DFT results

We ran HSE06 on a two-dimensional crystal of gallium telluride and found that its electron affinity is 3.6 eV. We ran GW (G₀W₀@PBE) on MgCdZn₂O₄ in No. 38 and found that its computed smallest direct gap is 1.672 eV. When W₄Mo₃ in No. 12 is calculated with LDA (remark: doubtful: it includes the strain energy of another functional's geometry), the formation energy is 0.0 eV/atom. We ran GFN1-xTB (tight binding) on ordered Ge₀.₃₇₅Si₀.₆₂₅ in No. 38 (ε_biax = +3% in the (001) plane) and found that its energy relative to the unstrained cell is 14.34 meV/atom and its mean in-plane stress, positive in tension is 3.217 GPa. When ZrNiSi₂ in No. 31 (ε_biax = -1.6% in the (001) plane) is calculated with PBE, the lattice constant a is 3.815 Å, the lattice constant b is 5.624 Å, the lattice constant c is 5.309 Å, the density is 6.009 g/cm³, the mean distance to the nearest neighbour is 2.439 Å and the shortest distance from Si to its first shell of neighbours is 2.333 Å. We ran PET-OMat-S (machine-learned potential) on hcp silver (ε_biax = +1.2% in the (10-10) plane) and found that its volume is 18 Å³/atom. When unstrained Ag (P63/mmc) is measured, the volume is 17.81 Å³/atom (diffraction). We ran PBEsol on CsCl-type YCu (at 1 gigapascals) and found that its computed band gap is 0.0 eV. As measured, YCu (B2 (CsCl type), Pm-3m) at ambient pressure has a band gap of 0 eV (a metal, no gap). When Pb2ZnSe3 in P3m1 is calculated with WC, the hole mass (harmonic mean over directions) is 0.528 m_e.